{"compound": "LuCoGa5", "space_group": "P4/mmm", "system": "-0.8% uniaxial strain along [110]", "method": "GGA-PBEsol", "average volume per atom [Å³/atom]": 16.2}
{"compound": "CaCd2P2", "space_group": "P-3m1", "method": "GGA-PBEsol", "average volume per atom [Å³/atom]": 21.7, "experiment": "volume = 22.28 Å³/atom (diffraction)"}
{"compound": "Zn₃Cd₃S₅Se", "space_group": "No. 1", "method": "SevenNet-l3i5 (machine-learned potential)", "average volume per atom [Å³/atom]": 23.6}
{"compound": "GeSb₂S₄", "space_group": "No. 160", "method": "r²SCAN+rVV10", "average volume per atom [Å³/atom]": 23.3}
{"compound": "InMgSb", "space_group": "R3m", "method": "PET-OMat-S (machine-learned potential)", "remark": "doubtful: it relaxed to a cell whose proportions differ from the given one's by over 8%", "average volume per atom [Å³/atom]": 28.6}
{"compound": "CsHfI₃", "space_group": "No. 194", "method": "GGA-PBEsol", "average volume per atom [Å³/atom]": 37.4}
{"compound": "Cu", "space_group": "R-3m", "method": "EAM (force field)", "average volume per atom [Å³/atom]": 11.9, "experiment": "Cu (Fm-3m): volume = 11.81 Å³/atom (diffraction)"}
{"compound": "Rh₅MgAl₄", "space_group": "No. 123", "method": "GGA-PBEsol", "average volume per atom [Å³/atom]": 13.4}
{"compound": "Ag₂BiTlSe₄", "space_group": "No. 12", "method": "GGA-PBEsol", "average volume per atom [Å³/atom]": 23.1}
{"compound": "NbMoRuCo", "space_group": "No. 216", "method": "PET-OMat-S (machine-learned potential)", "average volume per atom [Å³/atom]": 14.8}
{"compound": "Ba₂Mn₂O₅", "space_group": "No. 123", "method": "r2SCAN meta-GGA", "remark": "not the ground state", "average volume per atom [Å³/atom]": 14.1}
{"compound": "MgZn₇S₄Se₄", "space_group": "No. 156", "method": "PET-OMat-S (machine-learned potential)", "average volume per atom [Å³/atom]": 22.3}
{"compound": "CuFeBi", "space_group": "No. 129", "method": "GGA-PBEsol", "average volume per atom [Å³/atom]": 16.8}
{"compound": "Mg₂Zn₃SSe₄", "space_group": "No. 160", "system": "+3% biaxial strain in the (10-10) plane", "method": "PET-MAD-S 1.6 (machine-learned potential)", "average volume per atom [Å³/atom]": 24.3}
{"compound": "TiFeN", "space_group": "No. 129", "method": "rMS-RPBEl", "average volume per atom [Å³/atom]": 10.5}
{"compound": "Cd₄STe₃", "space_group": "No. 156", "method": "PET-OMat-S (machine-learned potential)", "average volume per atom [Å³/atom]": 33.7}